Calculated properties

KNaGeF₆ (F4̄3m, #216), biaxially strained by -0.5% in the (001) plane
functional: GGA-PBE
volume per atom: 15.7 Å³/atom

Ag2Hg (P6/mmm)
functional: GGA-PBE
mass density: 11.74 g/cm3
mean nearest-neighbor separation: 2.830 Å
a-axis length: 4.837 Å
unit-cell parameter c: 2.906 Å
average nearest-neighbor distance at the 14-coordinate Hg site: 3.113 Å

gallium antimonide (GaSb), biaxially strained by +1% in the (001) plane
functional: PET-MAD-S 1.6+D3(BJ) (machine-learned potential)
remark: without LO-TO splitting
highest-frequency Γ mode without LO–TO splitting: 223 cm^-1
measured: GaSb (F-43m): highest zone-centre phonon 226 cm⁻¹ (by Raman scattering, on a bulk sample)

zirconium cobalt antimonide (ZrCoSb) (F4̄3m, #216), cell parameters taken from ZrCoBi
functional: GGA-PBEsol
maximum atom-resolved spin moment: 0.000 μB

Ruddlesden–Popper Ba₃Sn₂O₇
functional: GGA-PBEsol
volume per atom: 15.4 Å³/atom

intermetallic ScTaPd₆ (P4/mmm, #123)
functional: r²SCAN
computed E_gap: 0.00 eV

zirconium titanium nitride (ZrTi₂N₃) (I4/mmm, #139), +2% biaxial strain parallel to (001), zero out-of-plane strain
functional: PET-MAD-S 1.6 (machine-learned potential)
remark: without LO-TO splitting
highest-frequency Γ mode without LO–TO splitting: 562 cm^-1

HfZrGe2O8 (Amm2), on the lattice of HfZrTi2O8
functional: r²SCAN
remark: doubtful
orientationally averaged effective hole mass (harmonic average): 1.877 m_e